First-principles data

Crystal	Symmetry	System	measured	Functional	Cell volume per atom [Å^3/atom]
Sc5GaN6	P-6m2	-	-	MACE-MPA-0+D3(BJ) (machine-learned potential)	12.8
magnesium metasilicate (MgSiO3)	R32	-	MgSiO3 (Pbca): volume = 10.43 Å³/atom (diffraction)	MACE-MPA-0+D3(BJ) (machine-learned potential)	8.7
4H-SiC	P63mc	+1.5% biaxial strain in the (0001) plane	unstrained SiC (27-layer polytype, R3m): volume = 10.34 Å³/atom (diffraction)	CHGNet 0.3.0+D3(BJ) (machine-learned potential)	10.4
AlSb	F-43m	-4.5% biaxial strain in the (001) plane	unstrained AlSb (F-43m): volume = 28.86 Å³/atom (diffraction)	r²SCAN+rVV10	27.9
Y2Se2Te	I-4m2	-	-	PET-MAD-S 1.6+D3(BJ) (machine-learned potential)	33.6
alpha-quartz silica	P3_221	-	volume = 12.55 Å³/atom (diffraction)	WC	13.0
PdSe2	Pa-3	-3% uniaxial strain along [111]	unstrained PdSe2 (Pbca): volume = 21.20 Å³/atom (diffraction)	PET-MAD-S 1.6 (machine-learned potential)	20.3
lead bismuth niobate (PbBi2Nb2O9)	I4/mmm	pressure: 16 GPa	PbBi2Nb2O9 (I4/mmm) at ambient pressure: volume = 13.78 Å³/atom (diffraction)	PET-OMAD-S+D3(BJ) (machine-learned potential)	11.8
HfZrB2	Pmc2_1	-	-	PBEsol	13.0
NiAs-type BaO	P63/mmc	-0.5% biaxial strain in the (0001) plane	-	r2SCAN	20.4
lanthanum niobate (LaNbO4)	P-4m2	-	LaNbO4 (C2/c): volume = 13.95 Å³/atom (diffraction)	PBE	12.8
α-molybdenum disilicide	I4/mmm	biaxial ε_∥ = +0.75%, (110) plane	unstrained MoSi2 (I4/mmm): volume = 13.42 Å³/atom (diffraction)	MACE-MPA-0 (machine-learned potential)	13.7
BiSb5Te6	P3m1	biaxial ε_∥ = +0.8%, (0001) plane	-	PET-OMAD-S+D3(BJ) (machine-learned potential)	29.8
AuCuSn2	P-3m1	biaxial ε_∥ = +0.8%, (0001) plane	-	PBE	21.7
ScInAlN3	P3m1	-	-	PET-OMAD-S (machine-learned potential)	10.7
NaAlMo2O8	P-3m1	at 1.5 GPa	NaAlMo2O8 (C2/c) at ambient pressure: volume = 14.07 Å³/atom (diffraction)	PBEsol	13.6